First-principles data

1. PSc (P-6m2), uniaxially strained by +3% along [11-20]: PBEsol mean atomic volume 19.2 Å³ per atom [measured: unstrained PSc (Fm-3m): volume 18.74 Å³/atom (diffraction)]
2. AlMn (P4/mmm), uniaxially strained by +1.5% along [110]: OFR2 (remark: doubtful: the cell isn't fully relaxed) average DOS within approximately ±0.2 eV of the Fermi level 0.495 states/eV per atom, average electron speed at the Fermi level 4.871 10⁵ m/s, near-E_F spin polarization -37.93 %, maximum site-projected spin moment 2.456 μB, energy relative to the unstrained structure -3.093 meV per atom, uniaxial stress (+ tensile, − compressive) 2.119 GPa [measured: unstrained AlMn (τ, P4/mmm): ordered moment 1.94 μB (for Mn)]
3. NbCu2 (Immm): HSE06 lowest optical phonon frequency at Γ (imaginary shown as negative) 116.4 cm-1
4. Ga2Te5 (I4/m), under +2.25% shear between [001] and [100]: PBEsol (remark: doubtful) direction-averaged hole mass m_h (harmonic mean) 0.289 m_e
5. AlAs4B3 (R3m), uniaxially strained by +1% along [1-100]: HSE06 average transverse strain -0.145 %
6. Cd5Hg3S7Te (Cm): PET-OMat-S (machine-learned potential) mean atomic volume 27.6 Å³ per atom
7. YTi2As3 (I4/mmm): r2SCAN density ρ 5.724 g/cc, ⟨d_NN⟩ 2.602 angstrom, a-axis length 3.848 angstrom, length of lattice vector c 16.04 angstrom, average distance from the Ti site to its 6 nearest neighbors 2.686 angstrom
8. HgIn4As4Se (R3m): PBEsol ΔE_f -0.20 eV/atom
9. SnGe9Si2 (P-4m2): PET-OMAD-S (machine-learned potential) ΔE_f 0.03 eV/atom
10. C14H12O8S4 (P-1), P = 1.5 GPa: r2SCAN+D3(BJ) largest S–ligand distance in the first coordination shell 1.755 angstrom, change in cell volume -9.149 %
11. gamma-brass Cu9In4, P = 5 GPa: PBEsol mean atomic volume 13.7 Å³ per atom
12. CaPdSi (P2_1/c): PBEsol mean atomic volume 19.0 Å³ per atom
13. Au2InPd7Sn2 (Cm): r2SCAN ΔE_f -0.35 eV/atom
14. Nb (Im-3m): rev-vdW-DF2 mean atomic volume 18.0 Å³ per atom [measured: volume 18.07 Å³/atom (diffraction)]
15. Au2BaGe (P6_3/mmc): SevenNet-l3i5 (machine-learned potential) elastic constant C44 13.27 GPa, VRH Poisson's ratio 0.386, polycrystalline longitudinal sound velocity 2.802 km/s, transverse wave speed c_T in a polycrystalline solid 1.208 km/s, elastic Debye temperature θ_D 136.1 K
16. Cd5MgS5Se (P3m1): HSEsol electron effective mass m* 0.16 m_e
17. BrFPb, isolated sheet: HSE03 ionisation energy 7.73 eV
18. HgSeTeZn (C2), P1 ordering, 67% unlike pairs: r2SCAN mean atomic volume 28.8 Å³ per atom
19. O4RuSi (Cmmm): r2SCAN average DOS within approximately ±0.2 eV of the Fermi level 0.365 states/eV per atom
20. SrSiF (R-3m): HSEsol mean atomic volume 19.6 Å³ per atom
21. TiPdGe (P-62m), +2.4% uniaxial strain along [0001]: r2SCAN+SOC average DOS within approximately ±0.2 eV of the Fermi level 0.538 states/eV per atom, energy relative to the unstrained structure 3.434 meV per atom, uniaxial stress (+ tensile, − compressive) 2.724 GPa
22. EuNi4Sb2 (R-3m): r2SCAN magnetic moment 1.01 μB per atom
23. S2SeZn3 (P-4m2): HSE06 a-axis length 3.887 angstrom, length of lattice vector c 16.48 angstrom, density ρ 4.525 g/cc, ⟨d_NN⟩ 2.373 angstrom
24. Al2B3N5 (I-4m2): RPA@r2SCAN ΔE_f -1.13 eV/atom